Simulation summary

1. hexagonal hafnium diboride, under uniaxial strain of +1% in the [0001] direction: WC density of states within about 0.2 eV of the Fermi level 0.102 states/eV per atom
2. K2CaSe2 (#164): MS0 computed band gap 2.75 eV
3. BiMoN3 (Ama2): SCAN hole mass (harmonic mean over directions) 0.445 m_e
4. Zn4O3Te (#121): HSE06 computed smallest direct gap 1.426 eV
5. Zr3Ba4O10 (#139), P = 8 GPa: r2SCAN change in volume -4.973 %
6. Al2LuLaO6 (#123), P = 12 GPa: HSE06 lattice constant a 3.659 Å, lattice constant c 7.308 Å, density 7.874 g/cm³, mean distance to the nearest neighbour 1.968 Å, shortest distance from Lu to its first shell of neighbours 2.543 Å, longest distance from Lu to its first shell of neighbours 2.587 Å
7. AgCu3Zn4 (P4/mmm), +0.75% uniaxial strain along [001]: r2SCAN volume 13.3 Å³ per atom
8. MgNi2Ga (P4/mmm): HSE06 (remark: doubtful: it includes the strain energy of another functional's geometry) energy relative to the Fm-3m order 10.49 meV/atom
9. YCoIn5 (P4/mmm), +2.4% uniaxial strain along [001], other dimensions held: LDA density of states within about 0.2 eV of the Fermi level 0.357 states/eV per atom, energy relative to the unstrained cell 5.188 meV/atom, uniaxial stress, positive in tension 3.392 GPa
10. MoNb2TaS8 (#25), P = 1.5 GPa: LDA density of states within about 0.4 eV of the Fermi level 0.581 states/eV per atom
11. ilmenite-type magnesium metastannate (#148): r2SCAN formation energy -2.35 eV per atom
12. SnSi3Sb4S4 (#1), in the SnSi3As4S4 lattice: rev-vdW-DF2 (remark: doubtful: the gap is so narrow that the bands may be crossed or inverted) computed band gap 0.14 eV
13. Y2Sb2Te3 (#166): HSE06 density of states within about 0.2 eV of the Fermi level 0.821 states/eV per atom
14. Mg3Hg2SSe4 (#160), under uniaxial strain of +2.4% in the [0001] direction: PET-MAD-S 1.6 (machine-learned potential) volume 27.3 Å³ per atom
15. Sc2CuAl3 (P3m1): HSE06 formation energy -0.47 eV per atom
16. Co6Hf2B (#225), under biaxial strain of +1.5% in the (001) plane, other dimensions fixed: SCAN magnetic moment 0.33 μB per atom
17. Ti3MoB4 (R-3m): r2SCAN formation energy -0.45 eV per atom
18. MgAg4As2 (R-3m): LAK density of states within about 0.2 eV of the Fermi level 0.074 states/eV per atom
19. AlGa5N2As4 (#156): PET-MAD-S 1.6 (machine-learned potential) elastic constant C44 43.55 GPa, Poisson's ratio (Hill average) 0.288, Vickers hardness (empirical estimate) 6.357 GPa, longitudinal speed of sound in a polycrystal 5.212 km/s, transverse speed of sound in a polycrystal 2.845 km/s, elastic Debye temperature 355.8 K
20. C22H17N (#5), P = 4 GPa: HSE06+D3 computed band gap 3.51 eV
21. Fr2TeCl6 (#225), (110) in-plane biaxial strain of +1.6%: CAM-B3LYP computed smallest direct gap 6.338 eV, median energy of the optical transitions 12.21 eV
22. In2B2P3As (#156): r2SCAN volume 18.0 Å³ per atom
23. LaPo (lanthanum polonide) (#225): PBEsol bulk modulus 55 GPa
24. tetragonal LaVO4 (I41/amd), +2.25% biaxial strain in the (001) plane: HSE06+BSE (remark: doubtful) binding energy of the lowest direct exciton 1.181 eV, energy of the lowest bright exciton 4.047 eV, refractive index at 589 nm with excitons 2.081
25. NbCr6Mo (P4/mmm): SevenNet-l3i5 (machine-learned potential) volume 12.9 Å³ per atom
26. CuInS (#166): MACE-MPA-0 (machine-learned potential) (remark: without LO-TO splitting) highest zone-center phonon 394 cm⁻¹
27. NiNbGe2 (P4/nmm), no spin: AM05 (remark: doubtful: the average over energy may be far from the value at the Fermi level itself, and can even change the other way) density of states within about 0.4 eV of the Fermi level 0.613 states/eV per atom
28. SnPdZr (#62): r2SCAN (remark: doubtful: it relaxed to a cell whose proportions differ from the given one's by over 8%) computed band gap 0.00 eV
29. MgMnAu2 (Fm-3m): PBEsol lattice constant a 6.390 Å, density 12.05 g/cm³, mean distance to the nearest neighbour 2.767 Å
30. V3C (#63): PET-OMAD-S (machine-learned potential) shear modulus (Hill average) 107.7 GPa, Young's modulus (Hill average) 281.2 GPa, Poisson's ratio (Hill average) 0.305, longitudinal speed of sound in a polycrystal 7.688 km/s, transverse speed of sound in a polycrystal 4.069 km/s, elastic Debye temperature 618.0 K
31. β-MoB (Cmcm), +1.6% uniaxial strain along [010]: r2SCAN lattice constant a 3.132 Å, lattice constant b 8.632 Å, lattice constant c 3.069 Å, density 8.546 g/cm³, mean distance to the nearest neighbour 2.078 Å, shortest distance from B to its first shell of neighbours 1.843 Å; vs measured: MoB (Cmcm): a = 3.142, b = 8.496, c = 3.072 Å (on the paper's own axes); unstrained MoB (β, Cmcm): density 8.4 g/cm³
32. Y5Se4S (#139): PET-OMAD-S (machine-learned potential) shear modulus (Hill average) 27.93 GPa, Young's modulus (Hill average) 75.59 GPa, elastic constant C11 125.7 GPa, elastic constant C12 106.2 GPa, elastic constant C13 24.20 GPa, elastic constant C33 211.3 GPa